Computed values

- BaRu2AsP (space group I4mm): r²SCAN volume 20.7 Å³/atom
- Ru5W2 (space group R-3m, #166), -1.2% isotropic strain within the (0001) plane: PET-OMat-S (machine-learned potential) energy relative to the unstrained cell 7.512 meV/atom, mean in-plane stress, positive in tension -7.141 GPa
- NiCo2Mn (space group P4/mmm, #123): r²SCAN (remark: doubtful: it relaxed to a cell whose proportions differ from the given one's by over 8%) elastic constant C33 218.8 GPa, elastic constant C44 97.15 GPa, largest spin moment on one atom 3.556 μB
- Al4Cr3 (space group I4/mmm, #139), under biaxial strain of -2.4% in the (001) plane, other dimensions fixed: SCAN net moment 0.30 μB/atom
- barium zinc oxide (BaZnO2) (space group P3_121, #152), -2.4% isotropic strain within the (10-10) plane: HSE06 volume 16.5 Å³/atom; vs observed: unstrained BaZnO2 (P3121): volume 17.00 Å³/atom (diffraction)
- SnNi2Sr2Si3 (space group Cm, #8), [100] axis strained by +1.5%, remaining dimensions unchanged: vdW-DF-C09 calculated band gap 0.00 eV
- W3S2Se2Te2 (space group P3m1, #156), P = 0.5 GPa: HSE06+D3 change in volume -1.341 %
- PbSc4Te3 (space group Pm-3m, #221): PBEsol bulk modulus 70 GPa